DFT results

Crystal, Symmetry, Method, C44 [GPa], ν_VRH, Polycrystalline P-wave velocity [km/s], vt (polycrystal) [km/s], Debye characteristic temperature from elastic data [K], measured
niobium nitride (NbN), #225, PBE, 74.21, 0.322, 7.614, 3.900, 586.4, "C44 = 117 GPa (295 K, neutron scattering), Poisson's ratio = 0.26 (sound velocity), Debye temperature = 363 K (calorimetric, heat capacity); NbN (hexagonal epsilon-NbN, P63/mmc): longitudinal speed of sound = 8.77 km/s (ceramic, 300 K, ultrasonic interferometry), transverse speed of sound = 4.91 km/s (ceramic, 300 K, ultrasonic interferometry)"
TlSe-type KInS₂, -, MACE-MPA-0 (machine-learned potential), 9.18, 0.255, 3.525, 2.023, 223.5, -